Computed values

We ran MS-B86bl on TiCrAs2 [Pmc21] (on the lattice of TiMoAs2) and found that its density of states within about 0.2 eV of the Fermi level is 0.509 states/eV per atom.
When B6PAs3Sb2 [P3m1] is calculated with PET-OMat-S (machine-learned potential), the shear modulus (Hill average) is 102.7 GPa, the Young's modulus (Hill average) is 239.2 GPa, the elastic constant C11 is 260.3 GPa, the elastic constant C12 is 51.88 GPa, the elastic constant C13 is 39.20 GPa and the elastic constant C33 is 289.2 GPa.
We ran PBEsol on GePb2 [P-3m1] and found that its density of states within about 0.4 eV of the Fermi level is 0.506 states/eV per atom.
In experiments on YbPd3B (Pm-3m), the volume is 13.66 Å³/atom (diffraction). When YbPd3B [Pm-3m] is calculated with LDA+U, the volume is 14.8 Å³ per atom.
We ran M11 on ZnSc2GeN4 [I-42m] and found that its calculated smallest direct gap is 9.318 eV.
When FePt4Zn [P4/mmm] is calculated with SOGGA11, the magnetic moment is 0.59 μB per atom.
When Mn2C [Pnnm] (+1.6% uniaxial strain along [010]) is calculated with SCAN, the density of states within about 0.2 eV of the Fermi level is 0.457 states/eV per atom, the spin polarisation near the Fermi level is -17.87 % and the largest spin moment on one atom is 2.756 μB.
We ran HSE06 on TlMgSbBr6 [P312] (at 1 GPa) and found that its volume is 33.8 Å³ per atom.
When ordered Zn0.25Cd0.75S [I-42m] is calculated with PET-OMat-S (machine-learned potential), the formation energy is -0.68 eV per atom.
We ran MACE-MPA-0 (machine-learned potential) on Mo4AgGeC2 [P-6m2] and found that its lowest optical phonon at the zone centre (negative if imaginary) is 56.40 cm⁻¹.
In experiments on unstrained SiO2 (amorphous, fused silica glass), the refractive index is 1.458 (at 589 nm). In experiments on unstrained SiO2 (α-quartz, P3121), the exciton binding energy is 0.6 eV (single crystal, approximate, absorption edge minus first exciton peak). When beta-cristobalite SiO2 [I-42d] (-2.4% biaxial strain in the (100) plane) is calculated with HSE06+BSE, the binding energy of the lowest direct exciton is 1.303 eV and the refractive index at 589 nm with excitons is 1.540.
When ordered In0.8Al0.2Sb [Cm] is calculated with r2SCAN, the electron effective mass is 0.03 electron masses.
We ran SevenNet-0 (machine-learned potential) on V2Rh [I4/mmm] and found that its lowest optical phonon at the zone centre (negative if imaginary) is 133.4 cm⁻¹.
We ran r2SCAN on Ga2SbP2As [Pmm2] (on the lattice of Ga2AlP2As) and found that its density of states within about 0.4 eV of the Fermi level is 0.416 states/eV per atom.
When orthorhombic BaCu2Se2 (+2.4% biaxial strain in the (001) plane, other dimensions held) is calculated with PBEsol, the hole mass (harmonic mean over directions) is 0.252 m_e, the energy relative to the unstrained cell is 10.43 meV/atom and the mean in-plane stress, positive in tension is 3.184 GPa.
We ran r2SCAN on VMoFe2As4 [Pm] and found that its magnetic moment is 0.73 μB per atom.